First-principles data

crystal, symmetry, system, functional, V/N [Å³ per atom], observed
KCo2Hg9, P6/mmm, -, PET-OMat-S (machine-learned potential), 25.1, -
PbMoS2Se2, Cm, -, rev-vdW-DF2, 22.8, -
SbTe, Fm-3m, -, PET-OMAD-S (machine-learned potential), 30.1, -
ordered SnSr0.5Ca0.5Ti2O6, I4/mmm, -, LDA, 11.4, -
CrMoN2, Pmm2, -, vdW-DF-cx, 9.0, -
LaZn2Pt3, Cmmm, +1.6% uniaxial strain along [010], PET-OMat-S (machine-learned potential), 18.6, -
OsAl2, I4/mmm, -0.8% biaxial strain in the (001) plane, PET-OMAD-S (machine-learned potential), 13.7, -
In6Te, R-3m, -, GGA-PBEsol, 35.3, -
WGeSi, Amm2, -, GGA-PBE, 14.6, -
Ag, -, -, r²SCAN, 17.3, "volume 17.05 Å³/atom (293 K, diffraction)"
Sc5InN6, C2/m, +1% biaxial strain in the (001) plane, GGA-PBE, 11.9, -
Mg5In, R32, -, GGA-PBEsol, 22.3, -